tetragonal CeNiB4 in I4/mmm, neutral B vacancy (4-fold site), 24-atom cell; r²SCAN; mean radial displacement of the defect's first coordination shell (positive outward): 0.045 Å; largest displacement magnitude among host-lattice atoms: 0.118 Å
Mn2IrN in P-6m2, (11-20) surface, 9.2 Å film; HSE; calculated band gap: 0.0 eV
tetragonal CaCu4Zn2 in I4/mmm; PET-OMAD-S (machine-learned potential); single-crystal elastic constant C44: 29.13 GPa; ν_H: 0.326; isotropic aggregate V_P: 4.472 km/s; polycrystalline shear wave velocity: 2.275 km/s; Debye temperature Θ_D from the average sound velocity: 313.1 K
tetragonal W2Mo(100) surface in I4/mmm, 11.0 Å film; r2SCAN+SOC; surface energy σ: 4.1 J/m²
In3Ga4PAs6 in Cm, Zn substituting for Ga (site 3 of 4), 1 in 12; WC (remark: doubtful: it includes the strain energy of another functional's geometry); substitutional energy: 0.8 eV
monoclinic Fe2Pt2Ni3(100) surface in C2/m, 4.1 Å film; GGA-PBEsol; surface energy σ: 2.6 J/m²
ZrNbMn4 in P-3m1, (10-10) surface, 12.5 Å film; HSE; net spin moment: 2.0 μ_B/atom
trigonal CsHgBiF6(11-20) surface in P312, 9.4 Å film; HSE12+SOC; calculated band gap: 4.8 eV
ScTe in P63/mmc, Sb substituting for Sc, 1 in 16; r²SCAN; lattice parameter a: 4.170 Å; unit-cell parameter c: 13.85 Å; average distance from the dopant site to its 6 nearest neighbors: 3.081 Å; change in average atomic volume: 2.684 %
monoclinic Ag8Zn2Ga(110) surface in C2/m, 7.8 Å film; r²SCAN; surface energy σ: 1.1 J/m²
tetragonal Co8Ge in I4/mmm, neutral Co vacancy (next to 10 Co and 2 Ge), 27-atom cell; r²SCAN; mean radial displacement of the defect's first coordination shell (positive outward): -0.011 Å; largest displacement magnitude among host-lattice atoms: 0.096 Å
tetragonal WPt6Ni in P4/mmm; GGA-PBEsol (remark: doubtful); net spin moment: 0.1 μ_B/atom
hexagonal CeIrAlH2 in P6_3/mmc, N substitutional on H, 1 in 12; GGA-PBEsol; lattice parameter a: 4.335 Å; unit-cell parameter c: 8.132 Å; mean shortest interatomic distance from the doping site: 1.938 Å; change in average atomic volume: 1.144 %
trigonal WMoSe3Te in P-3m1; rev-vdW-DF2; formation energy: -0.5 eV per atom
cubic MgPtIn(110) surface in F-43m, 13.4 Å film; r²SCAN; avg. NN distance r_NN: 2.687 Å; geometric slab thickness excluding atomic radii: 11.16 Å; shortest interatomic distance d_min: 2.638 Å
wurtzite-derived Mg2SbN3 in Cmc21, (100) surface, 10.3 Å film; GGA-PBEsol; ionisation energy: 5.0 eV
monoclinic Sr2YAgSe4 in P2/m, neutral Y vacancy, 32-atom cell, from the pure elements; r2SCAN+rVV10 (remark: doubtful: it includes the strain energy of another functional's geometry); defect formation enthalpy ΔH_f: 8.1 eV
monoclinic niobium tetratelluride in C2/c, Rh substitutional on Nb, 1 in 8; r²SCAN; calculated occupied-unoccupied gap: 0.000 eV
tetragonal LiBaBi in P4/nmm; PET-OMAD-S (machine-learned potential); lowest zone-centre optic mode frequency (negative when imaginary): 49.40 cm-1
monoclinic Cs3NaPb4 in P2_1/m, Sn substitutional on Pb (5-fold site), 1 in 16; BEEF-vdW (remark: doubtful: it includes the strain energy of another functional's geometry); substitutional energy: -0.1 eV
CsAcCl4 in Fd-3m; HSE; formation energy: -2.4 eV per atom
tetragonal Au2AgAl(110) surface in P4/mmm, 8.7 Å film; r²SCAN; avg. NN distance r_NN: 2.701 Å; geometric slab thickness excluding atomic radii: 6.648 Å; shortest interatomic distance d_min: 2.621 Å
3R-LaCuO2; LDA; calculated widest DOS gap near the Fermi level E_F: 2.430 eV; calculated occupied-unoccupied gap: 2.430 eV
NbW3S2Se6 in Imm2, neutral Se-on-S antisite, 24-atom cell, from the pure elements; rVV10; defect formation enthalpy ΔH_f: 0.6 eV
tetragonal Li4OBr2(100) surface in I4/mmm, 9.7 Å film; rMS-RPBEl; calculated band gap: 4.2 eV
low-temperature monoclinic bismuth orthophosphate, Si substitutional on P, 25% Si; HSE (remark: doubtful: the cells may be in different spin or electronic states, so their differences needn't come from the stated change); calculated widest DOS gap near the Fermi level E_F: 4.128 eV [lab value: undoped BiPO4 (P21/c): band gap 4.49 eV (powder, diffuse reflectance)]
GeSbTe3, ultrathin sheet; r2SCAN+SOC (remark: doubtful); work function φ: 5.0 eV
tetragonal K3NiO2 in P4_2/mnm, neutral K vacancy (12-fold site), 24-atom cell; PBE0 (remark: doubtful); calculated widest DOS gap near the Fermi level E_F: 2.079 eV
Rb2NaRhCl6 in P-3m1; SG4; volume per atom: 29 A^3/atom
η-carbide Nb3Cr3C, Ti substitutional on Nb, 1 in 12; r²SCAN (remark: doubtful: the average over energy may be far from the value at the Fermi level itself, and can even change the other way); mean density of states in a window of roughly ±0.4 eV centred on E_F: 0.678 states/eV per atom
VPt3 in P63/mmc, (0001) surface, 4.5 Å film; r²SCAN; work function φ: 5.4 eV
orthorhombic Pd4Au3(010) surface in Immm, 5.9 Å film; r²SCAN; work function φ: 5.2 eV